First-principles data

Crystal, Space group, Case, Functional, Computed band-gap energy [eV], observed
L10 NiFe, -, "(101) slab, film 12.3 angstroms in thickness", r2SCAN+rVV10, 0.00, -
hexagonal TiS (titanium(II) sulfide), "P-6m2, #187", "(11-20) slab, film 9.8 angstroms in thickness", r2SCAN+rVV10, 0.00, -
trigonal HfSeS, "P3m1, #156", "two-dimensional crystal, 1 monolayer", HSE06@PBE, 1.56, -
cubic SrBi3, "Pm-3m, #221", "(111) slab, film 8.6 angstroms in thickness", revPBE+D3(BJ), 0.00, "bulk SrBi3 (Pm-3m): band gap 0 eV (a metal, no gap)"
BaAl2TiO6, R-3, -, DFT-LDA, 3.08, -
SnGeN2, Ima2, "(010) surface, 7.7 Å film", r2SCAN meta-GGA, 1.42, -
monoclinic ordered W0.5Mo0.5Se2, "C2/m, #12", "two-dimensional crystal, 1 monolayer", HSE06@PBE, 2.07, "W0.5Mo0.5Se2 (monolayer, P63/mmc): optical gap 1.57 eV (monolayer, 300 K, photoluminescence)"
cubic Cu2O (dicopper oxide), "Pn-3m, #224", -, LAK, 0.99, "band gap 2.17 eV (0 K, direct)"
GeC7, P-43m, -, GFN1-xTB (tight binding), 4.48, -
triclinic ordered Mg0.75Zn0.25S, "P-1, #2", -, optB88-vdW, 1.69, -
quartz-type germanium oxide, -, "(0001) slab, film 11.6 angstroms in thickness", HSEsol, 5.11, "bulk GeO2 (hexagonal, quartz type, P3121): band gap 6.6 eV"
orthorhombic ordered Sn0.5Si0.5O2, "C2221, #20", -, RPBE, 3.20, -